According to DFT (PBE), Al4Ga3As7 [R3m, #160] has a lattice constant a of 4.059 Å, a lattice constant c of 69.56 Å, a density of 4.224 g/cm³, a mean distance to the nearest neighbour of 2.484 Å, a shortest distance from Al to its first shell of neighbours of 2.481 Å and a longest distance from Al to its first shell of neighbours of 2.485 Å. According to EAM (force field), Mg2Ni [Fm-3m] has a volume of 22.2 Å³/atom. Experimentally, Mg2Ni (P6222) has a volume of 17.25 Å³/atom (diffraction). According to MACE-MPA-0 (machine-learned potential), CdZnSn2O6 [R3] has a shear modulus (Hill average) of 35.55 GPa, a Young's modulus (Hill average) of 97.67 GPa, an elastic constant C11 of 248.1 GPa, an elastic constant C12 of 124.5 GPa, an elastic constant C13 of 74.90 GPa and an elastic constant C33 of 162.1 GPa. According to DFT (PBEsol), InBN2 [P-4m2] has an electron effective mass of 0.16 m_e. According to AM05, PbSnSSe [R3m, #160] (shear strain of +6.75% between the [1-100] and [0001] directions) (remark: doubtful: the gap is so narrow that the bands may be crossed or inverted) has a computed band gap of 0.07 eV. At the DFT (PBEsol) level, Ti2InC [P6_3/mmc, #194] (uniaxial [11-20] strain of +2.25%, laterally clamped) shows a mean distance to the nearest neighbour of 2.333 Å, a shortest distance from Ti to its first shell of neighbours of 2.106 Å and a longest distance from Ti to its first shell of neighbours of 2.129 Å. According to r2SCAN meta-GGA, MnBr2 [C2/m, #12] (pressurized to 1.5 GPa) has a magnetic moment of 0.00 μB/atom. According to LDA (VWN), AlNbO4 [Cmmm] (+1% uniaxial strain along [001]) has a computed band gap of 1.46 eV.